First-principles data

Crystal	Symmetry	Case	Functional	Volume [Å³ per atom]	experiment
CaZnTeSe	R3m	-	r²SCAN+rVV10	32	-
La3AlGe3	Imm2	-	r²SCAN+rVV10	25	-
CaLaGe	P63/mmc	-	r²SCAN+rVV10	27	-
La2MgMoO6	P-1	-	r²SCAN	13	-
Cs7KPd4I24	I-42m	nonmagnetic calculation	HSEsol	40	-
Li4PdSn	Cmcm	-	r²SCAN	16	-
Ag3MnF7	Cm	-	r²SCAN+rVV10	13	-
Tb2Ni2Sn	Immm	-	r²SCAN	20	-
SrLaPt	Pmmn	-	r²SCAN	37	-
AgSb7Te16F48	P1	-	r²SCAN+rVV10	18	-
Hg16Be16OTe31	C2	-	HSEsol	27	-
alluaudite NaMnFe2(PO4)3	-	-	r²SCAN+U	12	-
Ni2Cu3Ga8	R-3m	-	r²SCAN	15	-
PrHfSbO6	P312	-	r²SCAN	14	-
Ge3Te2Se	P-3m1	-	r²SCAN	25	-
antiperovskite La3InO	-	-	r²SCAN+rVV10	26	-
BaBiSb	P21/m	-	r²SCAN+rVV10	36	-
In2SiS3	P-1	-	optB86b-vdW	25	-
lithium metasilicate (Li2SiO3)	Cmc21	-	r²SCAN	10	volume 9.83 Å³/atom (298 K, diffraction)
Bi3ScO6	R-3	-	r²SCANh	16	-
Sc2AsTe	R-3m	-	r²SCAN	23	-
Sr8CdMn3Ge8O4S24	I-4	-	r²SCAN	24	-
diindium pentatelluride (In2Te5)	C2/m	-	r²SCAN+rVV10	35	In2Te5 (C2/c): volume 35.19 Å³/atom (diffraction)
half-Heusler MgCuSb	F-43m	-	r²SCAN+rVV10	20	volume 19.55 Å³/atom (diffraction)
Ca7MgTi8Te8O48	P312	-	r²SCANh	13	-
AgHg2InSe4	I-42m	-	r²SCAN+rVV10	28	-
Cd4TeS3	P-43m	-	r²SCAN	28	-
La3GaBr3	Pm-3m	-	r²SCAN+rVV10	33	volume 32.03 Å³/atom (diffraction)
BaAg2Ge2	I4/mmm	-	r²SCAN	23	volume 22.42 Å³/atom (diffraction)
AgAuSe	C2/m	-	r²SCAN	23	-
ErTa7O19	P-6c2	-	r²SCAN	12	-
Dy3Sb5O12	I-43m	-	r²SCAN	16	-